DFT results

According to HSE06, ScRhPdCu (Pmmm) has a theoretical bandgap of 0.00 eV. At the BLYP+D3(BJ) level, CdSiN2 (I-42d) shows a theoretical bandgap of 1.89 eV. At the GGA-PBEsol level, LiAg2Al3O6 (C2/m) (on the lattice of LiAg2Ga3O6) shows a theoretical bandgap of 1.80 eV. At the DSH level, Ba2SiS4 (P2_1/m) shows a theoretical bandgap of 4.96 eV. According to DD-r2SCANH, 4H-ZnS (P63mc) (+1% uniaxial strain along [0001]) (remark: doubtful: the result may owe much to the strain of another method's geometry) has a theoretical bandgap of 3.68 eV. In the lab, unstrained ZnS (4H, P63mc) shows a band gap of 3.85 eV. According to DD-r2SCANH, ordered SrSe0.8Te0.2 (I4/m) has a theoretical bandgap of 3.63 eV. According to TASK, Pb5SeTe4 (C2/m) has a theoretical bandgap of 1.63 eV. At the GLLB-SC level, BeZn3Te4 (P-43m) shows a theoretical bandgap of 2.68 eV. According to HISS, ordered InP0.8Sb0.2 (I-4) has a theoretical bandgap of 1.56 eV. According to r²SCAN, YPd (Cmcm) (+2.4% uniaxial strain along [010]) has a theoretical bandgap of 0.00 eV. According to HSE06+D3(BJ), γ-InSe has a theoretical bandgap of 1.16 eV. In the lab, InSe (R3m) shows a band gap of 1.26 eV (300 K, Photoluminescence). According to GGA-PBEsol, LiTlCl2 (Cmcm) (on the lattice of LiTlBr2) has a theoretical bandgap of 3.37 eV. According to r2SCAN+D3(BJ), Zr3SSe5 (P3m1) (+1% biaxial strain in the (0001) plane) has a theoretical bandgap of 0.74 eV. According to LMBJ, AlSiP (P3m1) has a theoretical bandgap of 1.76 eV. At the HSE06 level, chalcopyrite CuGaTe2 (I-42d) shows a theoretical bandgap of 1.32 eV. Experimentally, it has a band gap of 1.23 eV (chalcopyrite). At the r²SCAN level, TlSbBr6 (C2/m) shows a theoretical bandgap of 1.22 eV. According to WC, InAgZn (P-6m2) has a theoretical bandgap of 0.00 eV. According to GGA-PBEsol, SrPbLaTaO6 (Cm) (on the lattice of BaSrLaTaO6) has a theoretical bandgap of 3.01 eV. According to HISS+SOC, Sc4SbS4 (I4/m) has a theoretical bandgap of 0.00 eV. At the r²SCAN level, 2H-CuAlO2 (P6_3/mmc) (-1.5% uniaxial strain along [1-100]) shows a theoretical bandgap of 2.25 eV. At the GGA-PBEsol level, YRh2Ga2 (Fmmm) shows a theoretical bandgap of 0.00 eV. According to HSE06, HfPtPdAu (I-4m2) has a theoretical bandgap of 0.00 eV. At the RS-DDH level, InGaAlP3 (P63mc) shows a theoretical bandgap of 1.79 eV. According to rSCAN, LiClF2 (R-3m) has a theoretical bandgap of 1.92 eV. At the HISS level, In2Ga5P3Bi4 (R3m) (on the lattice of In2Ga5P3Sb4) shows a theoretical bandgap of 0.00 eV. At the HSEsol level, Mo4B2SnGe (P-6m2) shows a theoretical bandgap of 0.00 eV. According to evGW0@PBEsol, GaSe (Pnnm) has a theoretical bandgap of 2.15 eV. When GaSe (phase not stated) is measured, the band gap is 2.01 eV. At the r2SCAN+SOC level, TaRhPt (Imm2) shows a theoretical bandgap of 0.00 eV. According to HSE06, ordered PbSe0.5Te0.5 (R-3m) has a theoretical bandgap of 0.88 eV. As measured, PbSe0.5Te0.5 (alloy, Fm-3m) has a band gap of 0.3 eV (300 K, optical gap). According to HSE06, Ti2AlN MAX phase (+2% uniaxial strain along [1-100]) has a theoretical bandgap of 0.00 eV. When unstrained Ti2AlN (MAX phase, P63/mmc) is measured, the band gap is 0 eV (a metal, no gap). At the HSE06 level, Sn2F3I (Cmcm) shows a theoretical bandgap of 3.25 eV. At the optB88-vdW level, InAl5 (P4/mmm) shows a theoretical bandgap of 0.00 eV.